Calculated properties

| compound | symmetry | functional | remark | B$_{0}$ [GPa] | experimental value |
|---|---|---|---|---|---|
| Zr4Ir2N | Fd-3m | r2SCAN | - | 195 | - |
| Ba8Sb4H2O | I4/mmm | r2SCAN+rVV10 | - | 37 | - |
| Ca2TiSiO6 | Fm-3m | r2SCAN | - | 218 | bulk modulus = 188 GPa (ultrasonic interferometry) |
| monoclinic LiTi$_{2}$O$_{4}$ | P2/m, No. 10 | r2SCAN+U | In frozen waves, with the same functional and other k-points, the mode nearest to the one at 513i cm⁻¹ lies at 491i, so that frequency is doubtful; In frozen waves, with the same functional and other k-points, the mode nearest to the one at 36 cm⁻¹ lies at 74, so that frequency is doubtful | 129 | - |
| 2H-BaCoO$_{3}$ | - | r2SCAN+U | In frozen waves, with the same functional and other k-points, the mode nearest to the one at 206 cm⁻¹ lies at 169, so that frequency is doubtful; In frozen waves, with the same functional and other k-points, the mode nearest to the one at 292 cm⁻¹ lies at 310, so that frequency is doubtful | 95 | - |
| cubic La$_{4}$RuCd | F$\bar{4}$3m, No. 216 | r2SCAN | - | 49 | - |
| orthorhombic Sb(TeO$_{3}$)Cl | Pnma, No. 62 | r2SCAN+rVV10 | - | 34 | - |
| hexagonal Zr$_{5}$RuSb$_{3}$ | P6$_{3}$/mcm, No. 193 | r2SCAN | In frozen waves, with the same functional and other k-points, the mode nearest to the one at 50i cm⁻¹ lies at 38i, so that frequency is doubtful | 117 | - |